DFT results

formula & space group & system & method & remark & result & experiment \\
\hline
HgZn2MgTe4 & Pm & - & DFT (r2SCAN) & - & average volume per atom 31.5 Å^3/atom & - \\
Cd2K2SSe2 & C2/m & - & mBEEF & - & ΔHf -1.01 eV atom⁻¹ & - \\
AlWTa2 & P4/mmm & - & PET-OMAD-S (machine-learned potential) & - & average volume per atom 16.5 Å^3/atom & - \\
TiO2 & Pna2_1 & - & DFT (r2SCAN) & - & average volume per atom 24.2 Å^3/atom & TiO2 (P42/mnm): volume 10.40 Å³/atom (diffraction) \\
Ga3InPSb3 & P3m1 & uniaxial strain ∥ [1-100]: -3% & PET-OMAD-S (machine-learned potential) & - & energy difference ΔE with respect to the unstrained lattice 4.692 meV per atom; uniaxial tensile stress (negative in compression) -1.804 GPa & - \\
In2Au2Co & P3m1 & - & PBEsol+DMFT & - & largest screened d-shell local moment in the paramagnetic phase 0.684 μ_B; maximum instantaneous local moment of a d shell 1.508 μ_B; mass enhancement m*/m 1.790 & - \\
Ca2CuN2 & C2/m & - & hybrid DFT (HSE06) & - & calculated Eg 1.22 eV & - \\
AlGa2N2As & P3m1 & - & MACE-MPA-0 (machine-learned potential) & without LO-TO splitting & top zone-centre optical mode 560 cm⁻¹ & - \\
anti-CdI2-type Ti2O & P-3m1 & - & HISS & - & average volume per atom 11.8 Å^3/atom & - \\
Au3BaSi & R3m & - & AM05 & - & density of electronic states g(E) within roughly 0.2 eV on either side of the Fermi level 0.307 states/eV per atom; structural energy difference relative to the I4mm form -15.90 meV per atom & - \\
Ge2MnSe4 & R-3m & 3 GPa & r²SCAN+rVV10 & - & calculated Eg 0.00 eV & - \\
Al5InN6 & P31m & - & PET-OMAD-S (machine-learned potential) & - & average volume per atom 11.2 Å^3/atom & - \\
AlGa3PSb3 & Cm & biaxial ε∥ = -1%, (010) plane & B1WC & - & calculated Eg 0.75 eV & - \\
Ca5OSe4 & I-4m2 & - & MACE-MPA-0+D3(BJ) (machine-learned potential) & - & average volume per atom 29.3 Å^3/atom & - \\
In4PAs2Sb & I-4 & - & PET-OMAD-S (machine-learned potential) & without LO-TO splitting & top zone-centre optical mode 292 cm⁻¹ & - \\
NiAs-type SnPt & - & +1.5% (0001) biaxial strain, out-of-plane dimension fixed & DFT (r2SCAN) & - & lowest zone-center optical phonon frequency (negative if imaginary) 64.72 cm⁻¹ & - \\
In3Te4 & R-3m & biaxial ε∥ = +0.5%, (0001) plane & rVV10 & - & average volume per atom 32.5 Å^3/atom & - \\
Pd2Si3 & P6_3/mmc & uniaxial strain ∥ [0001]: +2.4% & DFT (LDA) & - & average volume per atom 15.4 Å^3/atom & - \\
Ti2CdZnMg2O8 & Imm2 & - & r²SCAN+D3(BJ)-ATM & - & average volume per atom 11.2 Å^3/atom & - \\
Ga2In2STe3 & P3m1 & biaxial ε∥ = +1.5%, (0001) plane & rVV10 & without LO-TO splitting & top zone-centre optical mode 258 cm⁻¹ & - \\
A15 V3Ir & Pm-3n & +2.4% biaxial strain in the (111) plane & DFT (r2SCAN) & - & average volume per atom 13.8 Å^3/atom & unstrained V3Ir (Pm-3n): volume 13.70 Å³/atom (diffraction) \\
ZnHgCd2Se4 & Cm & - & DFT (r2SCAN) & without LO-TO splitting & top zone-centre optical mode 205 cm⁻¹ & - \\
Ru2CuAl & Pmmm & - & MACE-MPA-0 (machine-learned potential) & - & lowest zone-center optical phonon frequency (negative if imaginary) 131.7 cm⁻¹ & - \\
Hf6ScInN2 & Amm2 & - & DFT (r2SCAN) & - & density of electronic states g(E) within roughly 0.4 eV on either side of the Fermi level 0.564 states/eV per atom; max. Γ phonon freq. (computed cell) 571.8 cm⁻¹; Hf3InN–Hf3ScN mixing energy (Cmcm endmembers as reference) 24.82 meV per atom & - \\
LiRhS2 & P-3m1 & - & SCAN & - & calculated smallest direct gap 1.446 eV & - \\
HfGe2N4 & I-42d & - & DFT (PBEsol) & - & max. Γ phonon freq. (computed cell) 796.8 cm⁻¹ & - \\
SnAlZn4La6 & I4/mmm & - & DFT (PBEsol) & - & ΔHf -0.37 eV atom⁻¹ & - \\
Pb2AlIn & P4/mmm & - & SCAN & - & average volume per atom 26.6 Å^3/atom & - \\
InSc2N3 & Pmmm & - & DFT (PBEsol) & without LO-TO splitting & top zone-centre optical mode 613 cm⁻¹ & - \\
Si3GeSn2 & I-4m2 & - & DFT (PBEsol) & without LO-TO splitting & top zone-centre optical mode 367 cm⁻¹ & - \\
ZnIr2Sc3 & P4/mmm & - & HISS & doubtful & density of electronic states g(E) within roughly 0.2 eV on either side of the Fermi level 0.147 states/eV per atom & - \\
CuAg2Pt3 & P-3m1 & uniaxial strain ∥ [11-20]: +2% & hybrid DFT (HSE06) & - & density of electronic states g(E) within roughly 0.2 eV on either side of the Fermi level 0.315 states/eV per atom; energy difference ΔE with respect to the unstrained lattice 3.873 meV per atom; uniaxial tensile stress (negative in compression) 4.192 GPa & - \\